First-principles data

According to HSE06, Hf2V2CN3 in Cmmm, #65 has a lowest optical-branch frequency at the BZ center (negative for an imaginary mode) of 134.4 1/cm.

At the sX-LDA level, BaPtZnIn in R3m, #160 shows a calculated band gap of 0.00 eV.

At the PBEsol level, In3Al2N4As in R3m (-3% biaxial strain in the (10-10) plane, other dimensions held) shows a density of states within about 0.2 eV of the Fermi energy of 0.051 states/eV per atom, a strain energy of 27.65 meV atom⁻¹ and an average in-plane stress (tensile positive) of -10.02 GPa.

At the r2SCAN level, NaInSe2 in P-3m1 shows a cell volume per atom of 24.2 Å^3/atom. As measured, NaInSe2 (R-3m) has a volume of 23.79 Å³/atom (diffraction).

According to PBEsol, KICl2 in R-3m has a bulk modulus of 11 GPa.

At the HSE06 level, SrScAgS3 in Cmcm, #63 shows a bulk modulus of 59 GPa.

According to MACE-MPA-0+D3(BJ) (machine-learned potential), La6IrO12 in R-3, #148 (+0.8% uniaxial strain along [0001]) has a cell volume per atom of 16.0 Å^3/atom.

At the PBEsol level, Ni2CuAl3 in P-3m1, #164 (on the lattice of Pd2CuAl3) shows an average nearest-neighbour interatomic distance of 2.573 Å and an average of the 8 shortest interatomic distances from the Ni site of 2.606 Å.

According to PBE0, cristobalite-type GeO2 in P4_12_12, #92 (+1% biaxial strain in the (110) plane) has a calculated direct gap Eg,dir of 6.204 eV. Experiment gives unstrained GeO2 (rutile, P42/mnm) a band gap of 4.68 eV.

According to HSE06+D3(BJ), CsTaOBrCl3 in P1, #1 has a lowest optical-branch frequency at the BZ center (negative for an imaginary mode) of 36.08 1/cm.

According to r2SCAN, ZrTaSi in P-62m, #189 has a density of states within about 0.2 eV of the Fermi energy of 0.895 states/eV per atom.

According to LDA, K2Li2SeS in Imma, #74 has a formation enthalpy of -1.32 eV atom⁻¹.

At the LDA level, La2CdO2 in I4/mmm, #139 shows a calculated band gap of 0.00 eV.

According to HISS, CdY2Ag in P4/mmm has a cell volume per atom of 25.4 Å^3/atom.

At the HSE06 level, chalcopyrite ZnSnN2 (at 5 GPa) shows a calculated direct gap Eg,dir of 1.329 eV.

According to MACE-MPA-0 (machine-learned potential), RuRh2Pt in I4/mmm, #139 has a lowest optical-branch frequency at the BZ center (negative for an imaginary mode) of 138.3 1/cm.